leonardsenite (MgAlF5·2H2O): theory against experiment

Volume
- calculated, r2SCAN+rVV10: 9.04 Å³/atom
- calculated, r²SCAN: 9.16 Å³/atom
- expt.: 9.32 Å³/atom (diffraction)